[PW91] ω-Zr (space group #191): D(E) averaged from about 0.2 eV below to about 0.2 eV above E_F = 0.978 states/eV per atom, Fermi velocity averaged over the Fermi surface = 3.177 10⁵ m/s, polycrystalline shear modulus in the Voigt-Reuss-Hill approximation = 45.12 GPa, Young's modulus (Voigt–Reuss–Hill average) = 117.5 GPa, C11 = 168.3 GPa, C12 = 76.32 GPa [experiment: shear modulus 45.1 GPa (ultrasonic interferometry at 6.9-10.9 GPa), Young's modulus 118.3 GPa (ultrasonic velocities)]
[GGA-PBEsol] HfPtSi4 (space group #38), under 4 GPa: D(E) averaged from about 0.2 eV below to about 0.2 eV above E_F = 0.474 states/eV per atom